| Crystal | Space group | System | Functional | Remark | Volume [Å³ per atom] | lab value |
|---|---|---|---|---|---|---|
| orthorhombic CTe$_2$ (carbon ditelluride) | Pbcn | under an applied pressure of 2 GPa | r2SCAN+D3(BJ) | - | 29.1 | - |
| Rb2PdSSe | Imm2 | - | PET-MAD-S 1.6 (machine-learned potential) | - | 27.9 | - |
| orthorhombic Ge3 Hf1 | Cmcm | - | DFT (r2SCAN) | - | 18.0 | - |
| orthorhombic Ni5 Zn1 | Cmmm | ε_[100] = +1.5%, uniaxial | DFT (PBEsol) | - | 10.7 | - |
| monoclinic C$_{20}$H$_{28}$Br$_2$O$_4$ | P2$_1$/c | - | r2SCAN+D3(BJ) | - | 9.5 | volume 9.72 Å³/atom (100 K, diffraction) |
| tetragonal Br4 K2 Ni1 | I4/mmm | - | DFT (PBEsol) | doubtful | 28.5 | - |
| hexagonal Ce1 In1 Zn1 | P6$_3$/mmc | - | DFT (r2SCAN) | doubtful: it relaxed to a cell whose proportions differ from the given one's by over 8% | 24.0 | - |
| hexagonal Al3 Ga2 Pd1 Zn3 | P$\bar{6}$2m | - | hybrid DFT (HSE06) | - | 16.2 | - |
| triclinic C$_{18}$H$_{22}$P$_2$O$_4$ | P$\bar{1}$ | - | r2SCAN+D3(BJ) | - | 9.7 | - |
| bismuth iridate pyrochlore | - | - | DFT (PBEsol) | - | 12.5 | - |
| orthorhombic Fe2 O5 Sr2 | Pbcm | ε_[010] = +0.8%, uniaxial | SevenNet-0 (machine-learned potential) | - | 14.2 | unstrained Fe2 O5 Sr2 (Ima2): volume 13.57 Å³/atom (diffraction) |
| rhombohedral Pt5 Rh3 | R$\bar{3}$m | - | DFT (r2SCAN) | - | 14.8 | - |